Simulation summary

## NbTiSi in I4/mmm, No. 139, on the lattice of ZrTiSi
PBEsol results
remark: without LO-TO splitting
top zone-centre optical mode: 345 cm-1

## Ti2HfVGe2 in P-4m2
r2SCAN results
remark: without LO-TO splitting
top zone-centre optical mode: 317 cm-1

## BaSrLa4Cd2O10 in I422, on the lattice of BaSrLa4Zn2O10
r²SCAN+D3(BJ)-ATM results
remark: without LO-TO splitting
top zone-centre optical mode: 696 cm-1

## ZrSiO4 in I41/amd
PBEsol results
remark: without LO-TO splitting
top zone-centre optical mode: 999 cm-1
experiment: highest zone-centre phonon 1008 cm⁻¹ (zircon, tetragonal, Raman spectroscopy)

## Ba3SrTaNbS9 in P3m1, No. 156
PBEsol results
remark: without LO-TO splitting
top zone-centre optical mode: 447 cm-1

## Be2SrAs2 in P-3m1, No. 164
r2SCAN results
remark: without LO-TO splitting
top zone-centre optical mode: 474 cm-1

## ZnGa2SnN4 in I-4, No. 82
r2SCAN results
remark: without LO-TO splitting
top zone-centre optical mode: 666 cm-1

## LaRhP in I41md, No. 109, -1.6% uniaxial strain along [110]
HSE06 results
remark: without LO-TO splitting
top zone-centre optical mode: 326 cm-1

## WTa2Mo6 in P-31m, No. 162
PBEsol results
remark: without LO-TO splitting
top zone-centre optical mode: 241 cm-1

## Y6Mg2AlIn3 in I4mm, No. 107
r2SCAN results
remark: without LO-TO splitting
top zone-centre optical mode: 238 cm-1

## Ba2GaNbO6 in Fm-3m, No. 225, +3% biaxial strain in the (111) plane, other dimensions held
r²SCAN+D3(BJ)-ATM results
remark: without LO-TO splitting
top zone-centre optical mode: 711 cm-1

## KOsF6 in R-3, No. 148
HSE06 results
remark: without LO-TO splitting
top zone-centre optical mode: 697 cm-1

## Na2LaBiS4 in P2/m, No. 10, +0.5% uniaxial strain along [100]
PBEsol results
remark: without LO-TO splitting
top zone-centre optical mode: 258 cm-1

## ScMnAsO in P4/nmm, No. 129
HSE06 results
remark: without LO-TO splitting
top zone-centre optical mode: 491 cm-1

## VPbO2 in R-3m
r2SCAN results
remark: without LO-TO splitting
top zone-centre optical mode: 508 cm-1

## InGaBr6 in C2, No. 5
optB88-vdW results
remark: without LO-TO splitting
top zone-centre optical mode: 221 cm-1

## Hf2SnS2Se4 in P3m1, No. 156, -2% uniaxial strain along [11-20]
rVV10 results
remark: without LO-TO splitting
top zone-centre optical mode: 312 cm-1

## Ru2Al3 in P-3m1, No. 164
HSE06 results
remark: without LO-TO splitting
top zone-centre optical mode: 368 cm-1

## Sr2RuAlO6 in Fm-3m, No. 225, +1% biaxial strain in the (001) plane
MACE-MPA-0 (machine-learned potential) results
remark: not the ground state; without LO-TO splitting
top zone-centre optical mode: 723 cm-1

## Y2CuZnAs2O2 in P-4m2, No. 115
PBEsol results
remark: without LO-TO splitting
top zone-centre optical mode: 530 cm-1

## LiIn2SbTe2 in I-4m2
r2SCAN results
remark: without LO-TO splitting
top zone-centre optical mode: 314 cm-1

## YInGe2O7 in C2, +2% biaxial strain in the (001) plane
PBEsol results
remark: without LO-TO splitting
top zone-centre optical mode: 862 cm-1

## V4Cr in I4/m, No. 87
r2SCAN results
remark: without LO-TO splitting
top zone-centre optical mode: 281 cm-1

## AgBr3 in R-3m
PBEsol results
remark: without LO-TO splitting
top zone-centre optical mode: 178 cm-1

## CaBiSe3 in C2/m
HSE06 results
remark: without LO-TO splitting
top zone-centre optical mode: 233 cm-1

## Ca6HfO8 in Fm-3m, No. 225
r2SCAN results
remark: without LO-TO splitting
top zone-centre optical mode: 618 cm-1

## defect chalcopyrite MnGa2Se4, -1.2% biaxial strain in the (001) plane
PBEsol results
remark: without LO-TO splitting
top zone-centre optical mode: 249 cm-1
experiment: unstrained MnGa2Se4 (I-4): highest zone-centre phonon 255.3 cm⁻¹ (single crystal, 295 K, polarised Raman)

## MoPt2-type VNi2
HSE06 results
remark: without LO-TO splitting
top zone-centre optical mode: 283 cm-1

## zinc-blende ZnS in F-43m, No. 216, -2% uniaxial strain along [001]
r2SCAN results
remark: without LO-TO splitting
top zone-centre optical mode: 277 cm-1
experiment: unstrained ZnS (F-43m): highest zone-centre phonon 278 cm⁻¹ (at 16 K, by Raman scattering)

## PdAu2Zn2 in R-3m
PBEsol results
remark: without LO-TO splitting
top zone-centre optical mode: 186 cm-1

## Sn4SiGe3 in Pmm2, No. 25
PBEsol results
remark: without LO-TO splitting
top zone-centre optical mode: 329 cm-1

## MnBeZn2O4 in I-42m, No. 121
PBEsol results
remark: without LO-TO splitting
top zone-centre optical mode: 663 cm-1